DFT results

With HSE06 hybrid DFT, we obtain for Mn4NbW [P-3m1, No. 164] a V/N of 12.3 A^3/atom. With DFT (PBEsol), we obtain for BeMgSe5Zn3 [Imm2, No. 44] a ΔEf of -0.77 eV per atom. With DFT (PBEsol), we obtain for ordered Ba0.5Sr0.5PbSe2 [P2/m, No. 10] a ΔEf of -1.28 eV per atom. With SevenNet-0 (machine-learned potential), we obtain for BiNSe2U2 [P-4m2, No. 115] a ΔEf of -0.46 eV per atom. With MACE-MPA-0 (machine-learned potential), we obtain for VSiC2 [P3m1] (-0.5% uniaxial strain along [11-20]) a strain energy per atom of 0.199 meV per atom and a longitudinal stress in uniaxial tension (+) or compression (−) of -1.148 GPa. Calculations on hexagonal cadmium selenide (+1.2% uniaxial strain parallel to [1-100]) with mBJ yield a computed bandgap of 1.93 eV. In experiments on unstrained CdSe (hexagonal, P63mc), the band gap is 1.7 eV. With r2SCAN meta-GGA, we obtain for Zn3HgS2Se2 [R3m] a computed bandgap of 1.12 eV. With LAK, we obtain for Zr4N3 [R3m] (-0.8% biaxial strain in the (0001) plane) (remark: doubtful: the average over energy may be far from the value at the Fermi level itself, and can even change the other way) a density of states within about 0.2 eV of the Fermi energy of 0.641 states/eV per atom. Calculations on Br5Cs2Ir [P4/mmm, No. 123] with DFT-LDA yield a density of states within about 0.2 eV of the Fermi energy of 0.758 states/eV per atom. With DFT-LDA, we obtain for AsCCr4Mn2 [P-3m1, No. 164] (remark: doubtful: it includes the strain energy of another functional's geometry) a ΔEf of 0.15 eV per atom. With r2SCAN meta-GGA, we obtain for Co3Fe2NiPt2 [I-4m2, No. 119] a density of states within about 0.2 eV of the Fermi energy of 0.819 states/eV per atom, a spin polarisation in the vicinity of the Fermi level of -68.47 % and a largest local spin magnetic moment μ_spin of 3.161 Bohr magnetons. Calculations on Ag2CuFeO8P2 [P-4, No. 81] with r2SCAN meta-GGA yield a ΔEf of -1.58 eV per atom. With revTPSS, we obtain for Al5InSb2As4 [P3m1] an effective mass of electrons of 0.09 mₑ. With HSE06 hybrid DFT, we obtain for ordered Rb1.5K0.5ZnPb [Pm, No. 6] ((001) biaxial strain, ε∥ = -2.25%, ε⊥ = 0) a computed bandgap of 0.66 eV. Calculations on Ba2O6RuSc [Fm-3m, No. 225] with MGGAC (remark: not the ground state) yield a largest local spin magnetic moment μ_spin of 2.118 Bohr magnetons. Experimentally, Ba2O6RuSc (Fm-3m) has an ordered moment of 2.04 μB (for Ru, 3 K, neutron powder diffraction). With r²SCAN0, we obtain for chalcopyrite silver aluminium selenide (-0.8% uniaxial strain parallel to [110]) an absorption edge at α = 10 μm⁻¹ of 4.525 eV, a spectral reflectance at 589 nm of 16.41 %, a RI at 589 nm of 2.362, a k at 589 nm of 0.000, a RI at 193 nm of 2.682 and a k at 193 nm of 1.341. When unstrained AgAlSe2 (chalcopyrite, I-42d) is measured, the refractive index is 2.47. Calculations on CdPt2W [P4/mmm, No. 123] with PET-OMat-S (machine-learned potential) yield an isotropic shear modulus μ (Hill approximation) of 62.71 GPa, an E_Hill of 168.2 GPa, an elastic modulus C11 of 307.2 GPa, an elastic modulus C12 of 96.44 GPa, an elastic modulus C13 of 136.8 GPa and an elastic modulus C33 of 232.9 GPa. Calculations on B6MgTi2 [P6/mmm, No. 191] with TPSS yield a computed bandgap of 0.00 eV. With HSE06 hybrid DFT, we obtain for AgHg2InS2Se2 [P1, No. 1] (remark: doubtful: it includes the strain energy of another functional's geometry) an energy relative to the ordered Fmm2 structure of -0.835 meV per atom. With HSE06 hybrid DFT, we obtain for As3N5 [C2/c, No. 15] a ⟨dNN⟩ (As site, 4-fold coordination) of 1.769 Å. With rVV10, we obtain for C20H8Br2Mn2O8S2 [P-1] a ΔEf of -0.44 eV per atom. With r2SCAN meta-GGA, we obtain for CaIn4Ti2 [I4/mmm, No. 139] a ΔEf of -0.34 eV per atom. With DFT-LDA, we obtain for Au5Co [P4/mmm, No. 123] (remark: doubtful: it includes the strain energy of another functional's geometry) a ΔEf of 0.11 eV per atom. Calculations on CNb2V [P63/mmc, No. 194] with DFT (PBEsol) yield a ΔEf of -0.17 eV per atom.